First-principles data

GeZn2O3 in C2, no. 5, on the lattice of CdZn2O3
functional: DFT-PBE
mean distance to the nearest neighbour: 1.980 Å
mean distance from the Ge site to its 4 nearest neighbours: 2.172 Å

perovskite calcium titanate in Pnma, no. 62
functional: PET-MAD-S 1.6 (machine-learned potential)
volume: 11.1 Å³ per atom
measured: volume 11.18 Å³/atom (diffraction)

Sn3TiS7Se in P3m1, no. 156, -1.6% uniaxial strain along [1-100]
functional: PBE+D3(BJ)
volume: 21.9 Å³ per atom

Pd6SiGe2 in P3, +1.6% biaxial strain in the (0001) plane
functional: MACE-MPA-0 (machine-learned potential)
volume: 15.3 Å³ per atom

ScYBN3 in I4mm, no. 107
functional: revTPSS
density of states within about 0.2 eV of the Fermi level: 0.046 states/eV per atom

antiperovskite AlTi3N
functional: DFT (r2SCAN)
remark: without LO-TO splitting
highest zone-center phonon frequency: 643 cm⁻¹

Li3SrAlTe4 in P-43m, +1% biaxial strain in the (001) plane
functional: DFT-PBEsol
calculated band gap: 1.26 eV

TaW2MoN4 in P3m1, +1.2% biaxial strain in the (0001) plane
functional: DFT (r2SCAN)
density of states within about 0.2 eV of the Fermi level: 0.683 states/eV per atom

ruthenium (Ru), +0.75% biaxial strain in the (10-10) plane
functional: DFT-PBE
volume: 13.9 Å³ per atom
measured: unstrained Ru (P63/mmc): volume 13.57 Å³/atom (diffraction)

KSrFe4As4 in C2/m, -0.5% uniaxial strain along [001]
functional: DFT-PBEsol
density of states within about 0.2 eV of the Fermi level: 0.812 states/eV per atom

BeCdSSe in P3m1, no. 156
functional: MACE-MPA-0 (machine-learned potential)
volume: 21.5 Å³ per atom

ordered WS0.75Se1.25 in Pm, no. 6
functional: GFN1-xTB (tight binding)
hole mass (harmonic mean over directions): 0.724 m_e

Mo3WO8 in P2/m, on the lattice of Nb3WO8
functional: DFT-PBEsol
mean distance to the nearest neighbour: 1.984 Å
mean distance from the Mo site to its 6 nearest neighbours: 2.044 Å

Y3Sc2GaN6 in P3m1
functional: PET-OMAD-S (machine-learned potential)
elastic constant C44: 91.89 GPa

GaIn2Sb3 in I-4m2, no. 119
functional: PET-MAD-S 1.6 (machine-learned potential)
formation energy: -0.22 eV per atom

Ge2SiN4 in Cc, no. 9, -3% uniaxial strain along [010]
functional: DFT-PBEsol
energy relative to the unstrained cell: 8.869 meV/atom
uniaxial stress, positive in tension: -8.606 GPa

TiSiC2 in P63mc, no. 186, on the lattice of HfSiC2
functional: DFT-PBE
calculated smallest direct gap: 1.108 eV

Cd3SeTe2 in Imm2, -1.5% biaxial strain in the (010) plane
functional: r2SCAN+rVV10
volume: 32.1 Å³ per atom

ordered Ga0.5Al0.5As in R3m, no. 160, -1.6% biaxial strain in the (0001) plane
functional: DFT-PBEsol
energy relative to the unstrained cell: 6.146 meV/atom
mean in-plane stress, positive in tension: -2.687 GPa

ordered Hf0.5Zr0.5O2 in Pc, no. 7
functional: GLLB-SC
hole mass (harmonic mean over directions): 2.510 m_e

W2NbO8 in Cmmm, no. 65
functional: DFT-PBE
density of states within about 0.4 eV of the Fermi level: 0.148 states/eV per atom

zinc-blende silicon carbide
functional: DFT-PBE
volume: 10.5 Å³ per atom
measured: volume 10.35 Å³/atom (diffraction)

tetragonal barium titanate in P4mm, no. 99, at 4 GPa
functional: revPBE
volume: 13.2 Å³ per atom
measured: BaTiO3 (P4mm) at ambient pressure: volume 12.86 Å³/atom (diffraction)

VCrBa2S6 in P-3m1, no. 164
functional: WC
density of states within about 0.2 eV of the Fermi level: 0.369 states/eV per atom
spin polarisation near the Fermi level: 52.86 %
largest spin moment on one atom: 2.277 μB